## zinc-blende beryllium selenide (F$\bar{4}$3m), +2.4% [110] uniaxial strain
GGA-PBEsol results
volume: 17.1 Å^3/atom

## β-Li3N (P63/mmc)
WC results
volume: 8.8 Å^3/atom
expt.: Li3N (P6/mmm): volume = 11.36 Å³/atom (diffraction)

## rock-salt MgS (Fm-3m), at 15 GPa
GGA-PBEsol results
volume: 15.1 Å^3/atom
expt.: MgS (Fm-3m) at ambient pressure: volume = 17.61 Å³/atom (diffraction)

## GeSn (F$\bar{4}$3m)
GGA-PBEsol results
volume: 28.5 Å^3/atom

## HfZrTiN3 (I4mm)
PET-OMAD-S (machine-learned potential) results
volume: 10.9 Å^3/atom

## yttrium disilicide (YSi$_{2}$) (R$\bar{3}$m)
GGA-PBEsol results
volume: 20.4 Å^3/atom
expt.: YSi2 (P6/mmm): volume = 17.53 Å³/atom (diffraction)

## blue gold (AuIn$_{2}$), -1% [001] uniaxial strain
SevenNet-0 (machine-learned potential) results
volume: 24.9 Å^3/atom
expt.: unstrained AuIn2 (Fm-3m): volume = 22.91 Å³/atom (diffraction)

## zinc-blende GaSb (F-43m), at 1 GPa
PET-OMAD-S (machine-learned potential) results
volume: 28.0 Å^3/atom

## InNa$_{2}$ (I4/mcm)
GGA-PBEsol results
volume: 31.1 Å^3/atom

## AlIn$_{2}$P$_{3}$ (I$\bar{4}$m2)
MS2 results
volume: 23.7 Å^3/atom

## zinc-blende GeSi, -1% (001) biaxial strain
PET-OMat-S (machine-learned potential) results
volume: 21.7 Å^3/atom

## rock-salt germanium monosulfide (Fm$\bar{3}$m)
rev-vdW-DF2 results
volume: 20.5 Å^3/atom
expt.: GeS (Pnma): volume = 20.48 Å³/atom (diffraction)

## wurtzite boron phosphide
GGA-PBEsol results
volume: 11.6 Å^3/atom
expt.: BP (F-43m): volume = 11.77 Å³/atom (diffraction)

## CdSe$_{2}$Zn (R3m)
Stillinger-Weber (force field) results
volume: 25.1 Å^3/atom

## PtRb$_{2}$Si$_{2}$ (P$\bar{3}$m1)
AM05 results
volume: 40.9 Å^3/atom

## rhombohedral lanthanum aluminate, +0.5% (0001) biaxial strain
PBE+D3(BJ) results
volume: 11.0 Å^3/atom
expt.: unstrained LaAlO3 (R-3c): volume = 11.05 Å³/atom (diffraction)

## rock-salt scandium phosphide
GGA-PBE results
volume: 18.8 Å^3/atom
expt.: volume = 18.74 Å³/atom (diffraction)

## K4HI3 (Pm-3m)
GGA-PBEsol results
volume: 40.5 Å^3/atom

## CrB-type nickel monoboride, -3.6% (100) biaxial strain
DFT-LDA results
volume: 7.4 Å^3/atom
expt.: unstrained NiB (Cmcm): volume = 8.02 Å³/atom (diffraction)

## rock-salt TaC (Fm-3m), +0.8% biaxial strain in the (001) plane
MACE-MPA-0 (machine-learned potential) results
volume: 11.3 Å^3/atom
expt.: unstrained TaC (Fm-3m): volume = 11.04 Å³/atom (diffraction)

## rock-salt barium selenide, +2% (001) biaxial strain
GGA-PBEsol results
volume: 36.5 Å^3/atom
expt.: unstrained BaSe (Fm-3m): volume = 35.94 Å³/atom (diffraction)

## zinc-blende AlP (F-43m)
GFN1-xTB (tight binding) results
volume: 21.5 Å^3/atom

## FeSi-type OsSi (P213)
PET-MAD-S 1.6 (machine-learned potential) results
volume: 13.4 Å^3/atom
expt.: volume = 13.22 Å³/atom (diffraction)

## hcp Mg (P63/mmc), at 2 GPa
GGA-PBE results
volume: 21.8 Å^3/atom
expt.: Mg (P63/mmc) at ambient pressure: volume = 23.79 Å³/atom (diffraction)